Calculated properties

At the MACE-MPA-0 (machine-learned potential) level, Fe6CoPt [P4/mmm] (-3% uniaxial strain along [110]) shows a strain energy E_s of 4.868 meV atom⁻¹ and a tension-positive uniaxial stress of -4.318 GPa.

According to rigid-ion Morse (force field), O8 Ti3 Zr1 [Cmmm, no. 65] (-0.8% biaxial strain in the (010) plane) has a strain energy E_s of 2.649 meV atom⁻¹ and a ⟨σ_∥⟩ (tension positive) of -4.888 GPa.

At the GFN1-xTB (tight binding) level, As1 In2 P1 [P-4m2, no. 115] (+2% uniaxial strain along [100]) shows a strain energy E_s of 1.854 meV atom⁻¹ and a tension-positive uniaxial stress of 1.096 GPa.

According to HSE03, In1 N4 Sc1 Y2 [P2/m, no. 10] has a calculated lowest direct bandgap of 1.626 eV.

At the vdW-DF-C09 level, rubidium hexafluoroplatinate(IV) (Rb2PtF6) [P-3m1, no. 164] (remark: doubtful: it includes the strain energy of another functional's geometry) shows a formation energy of -2.38 eV per atom.

At the LDA level, YInAl2N4 [C2/m] (remark: doubtful) shows a directional harmonic mean hole mass ⟨1/m_h*⟩⁻¹ of 1.008 m_0.

At the vdW-DF-cx level, In3GaAs2Sb2 [R3m] (remark: without LO-TO splitting) shows a maximum zone-center phonon frequency (no LO-TO splitting) of 217 1/cm.

According to MACE-MPA-0 (machine-learned potential), LaAg2Al3 [P6/mmm] has a G_H of 43.68 GPa, a Hill Young's modulus E_H of 111.7 GPa, an elastic stiffness coefficient c11 of 127.8 GPa, an elastic stiffness coefficient c12 of 54.32 GPa, an elastic stiffness coefficient c13 of 57.27 GPa and an elastic stiffness coefficient c33 of 169.9 GPa.

According to PBE, zirconium dioxide (ZrO2) [P42/nmc, no. 137] (+3.6% biaxial strain in the (001) plane) (remark: without LO-TO splitting) has a maximum zone-center phonon frequency (no LO-TO splitting) of 593 1/cm. In the lab, unstrained ZrO2 (tetragonal, P42/nmc) shows a highest zone-centre phonon of 648 cm⁻¹ (powder, Raman spectroscopy).

According to PBEsol, Si4 Ta1 W1 [Cmmm, no. 65] has a lowest Γ-point phonon frequency excluding acoustic modes (imaginary reported as negative) of 140.9 1/cm.

At the PBE level, Cu1 Ru1 [Pm-3m, no. 221] (on the lattice of TiRu) shows a magnetization M of 0.00 μB/atom.

At the PBEsol+SOC level, MoZrS4 [Cmmm] (remark: doubtful: it includes the strain energy of another functional's geometry) shows a formation energy of -0.91 eV per atom.

At the PBEsol level, Sn3C2Ge [P63mc] shows a formation energy of 0.73 eV per atom.

At the HSE06@PBE level, Mg4SeTe3 [P3m1] shows a calculated VBM–CBM gap of 2.89 eV.

According to Stillinger-Weber (force field), Zn2SSe [Cm] (+1% biaxial strain in the (100) plane) has a strain energy E_s of 1.941 meV atom⁻¹ and a ⟨σ_∥⟩ (tension positive) of 1.447 GPa.

According to PET-MAD-S 1.6 (machine-learned potential), Pb3 Si5 [Cm, no. 8] has a lowest Γ-point phonon frequency excluding acoustic modes (imaginary reported as negative) of 36.11 1/cm.

According to PBEsol, magnesium aluminate spinel [Fd-3m, no. 227] (-1.5% biaxial strain in the (001) plane) has a total (electronic + ionic) dielectric constant of 8.0. As measured, unstrained MgAl2O4 (Fd-3m) has a static permittivity of 8.2.

According to LDA, K2TaBiO6 [P4/mmm] has a DOS within ~0.2 eV of E_F of 0.230 states/eV per atom.

At the PBEsol level, Ca1 I1 P1 Sr1 [Pmm2, no. 25] shows a conduction-band effective mass of 0.31 m_0.

According to LDA, Cr1 Hf1 N3 Zr1 [P3m1, no. 156] (on the lattice of HfZrTiN3) has a magnetization M of 0.37 μB/atom.

At the HSE06@PBE level, gallium nitride (GaN) (+0.5% uniaxial strain along [11-20]) shows a calculated lowest direct bandgap of 2.887 eV. Experiment gives unstrained GaN (P63mc) a band gap of 3.5 eV (bulk).

According to PBEsol, a 2D slab of Sb2 Sn1 Te4 (+1.5% uniaxial strain in its plane, at right angles to a shortest lattice vector) has a VBM depth below vacuum of 4.90 eV.

According to TPSS, a 2D slab of indium monoselenide (InSe) (-0.75% biaxial strain in its plane) has a conduction-band effective mass of 0.19 m_0.

According to LDA, Al1 Ge1 O6 Si1 [P2, no. 3] (-1.6% biaxial strain in the (001) plane) has a DOS within ~0.2 eV of E_F of 0.771 states/eV per atom, a strain energy E_s of 2.607 meV atom⁻¹ and a ⟨σ_∥⟩ (tension positive) of -1.545 GPa.

According to PET-OMat-S (machine-learned potential), MnFe2Pt4Ni5 [Pmmm] has a formation energy of -0.22 eV per atom.

At the LDA level, aluminium phosphate (AlPO4) [P21, no. 4] (+3% biaxial strain in the (010) plane) shows a strain energy E_s of 4.014 meV atom⁻¹ and a ⟨σ_∥⟩ (tension positive) of 1.579 GPa.

According to revPBE, O9 Sn1 Sr3 Zr2 [P4/mmm, no. 123] (at 4 GPa) has a conduction-band effective mass of 0.43 m_0.

According to PBE, TaTi4C5 [I4/mmm] (+1.6% biaxial strain in the (100) plane) has a unit cell dimension c of 22.14 angstrom, a mass density of 6.729 g/cc, a mean NN distance of 2.175 angstrom, a shortest Ti nearest-neighbour distance of 2.149 angstrom, a longest Ti–X distance (X = first-shell neighbor) of 2.285 angstrom and a perpendicular strain ε_⊥ along the (100) normal of -0.846 %.

According to PET-MAD-S 1.6 (machine-learned potential), Cu2 Si4 V1 Y1 [P4mm, no. 99] has a formation energy of -0.32 eV per atom.

According to PBE, Mo1 S2 Se2 Ta1 [P3m1, no. 156] (-1.5% biaxial strain in the (0001) plane) has a DOS within ~0.2 eV of E_F of 0.429 states/eV per atom.

According to PBEsol, B2 RuAl [Pm-3m] (+1.6% uniaxial strain along [001]) has a DOS within ~0.2 eV of E_F of 0.782 states/eV per atom, a ⟨v_F⟩ of 5.613 10⁵ m/s, a strain energy E_s of 2.464 meV atom⁻¹ and a tension-positive uniaxial stress of 3.797 GPa.

At the PBEsol level, GeSn2 [P-3m1] (at 3 GPa) shows a DOS within ~0.2 eV of E_F of 0.094 states/eV per atom.